Calculated properties

Formula, Symmetry, Case, Method, Remark, Result, measured
IrSb, P63/mmc, +3.6% uniaxial strain along [1-100], r²SCAN, without LO-TO splitting, highest optical phonon frequency at Γ 182 cm-1, -
Ga3P2Sb, I-4m2, 1.5 GPa, HSE06, -, calculated bandgap energy 1.33 eV, "Ga3P2Sb (alloy, F-43m): band gap = 1.65 eV (film)"
In2Ga2Al3As7, R3m, -, r²SCAN, -, formation enthalpy -0.49 eV atom⁻¹, -
elpasolite Cs2KScCl6, -, -, LDA, -, cell volume per atom 29.3 Å³ per atom, -
NaCaCdAs, F-43m, -, HSE06, -, ρ 4.228 g/cm3; mean nearest-neighbour distance 3.173 Å; cell parameter a 7.327 Å; average distance from the As site to its 8 nearest neighbors 3.173 Å, -
Ga8TeSe7, P3m1, [11-20] axis strained uniaxially by -1.5%, B3LYP+SOC, -, calculated bandgap energy 1.40 eV, -
CdZnGe2Sb4, I-4, -, PET-OMat-S (machine-learned potential), without LO-TO splitting, highest optical phonon frequency at Γ 207 cm-1, -
Cs2Te5, C2/m, -, r²SCAN, -, formation enthalpy -0.69 eV atom⁻¹, -
ZrMo3N2, Amm2, -, SevenNet-0 (machine-learned potential), -, cell volume per atom 13.4 Å³ per atom, -
Bi2Se3 (bismuth selenide), P2_1/m, -, PBEsol, -, average distance from the Bi site to its 6 nearest neighbors 2.950 Å, -
1T-hafnium diselenide, -, -, r2SCAN+D3(BJ), -, cell volume per atom 25.1 Å³ per atom, -
ScAlSi2O7, C2, -, HSE06, -, calculated bandgap energy 6.61 eV, -
TaGe2 (tantalum digermanide), I4/mcm, -, r²SCAN, -, cell volume per atom 18.0 Å³ per atom, TaGe2 (P6222): volume = 15.79 Å³/atom (diffraction)
K2GaCoO4, Pm, -, LC-ωPBE, -, maximum spin magnetic moment on a single atom 1.806 μB, -
RbNaAuBi, Ama2, -, PBEsol, -, cell volume per atom 32.7 Å³ per atom, -
SrPbO2, Pmmn, -, PBEsol, -, cell volume per atom 20.9 Å³ per atom, -
Y6Mg2AlIn3, I4mm, -, PBEsol, -, calculated bandgap energy 0.00 eV, -
MgCd3Zn2Se6, P3m1, "(11-20) biaxial strain, ε∥ = +2.4%, ε⊥ = 0", r²SCAN, without LO-TO splitting, highest optical phonon frequency at Γ 291 cm-1, -
BaIrCoB2, I-4m2, -, BEEF-vdW, -, cell volume per atom 16.7 Å³ per atom, -
CaLaCd2, Fm-3m, fixed CaLaRh2 cell, WC, -, density of electronic states g(E) within roughly 0.2 eV on either side of the Fermi level 0.565 states/eV per atom; average vF 5.571 10⁵ m/s, -
Si3Ge2Sn, I-4m2, [001] axis strained uniaxially by -1.2%, PBEsol, -, cell volume per atom 22.9 Å³ per atom, -
ferroelectric LiTaO3, R3c, "+3% uniaxial strain along [0001], other dimensions held", DD-PBE0, -, calculated minimum direct band gap 5.749 eV, unstrained LiTaO3 (R3c): smallest direct gap = 4.9 eV (298 K)
MgNa2SnS4, I-4, -, HSE06, -, cell volume per atom 26.0 Å³ per atom, -
NaLi2AcP2, P-3m1, "(0001) biaxial strain, ε = -4.5%", LDA, -, elastic strain energy 35.03 meV per atom; average in-plane stress (tensile positive) -6.806 GPa, -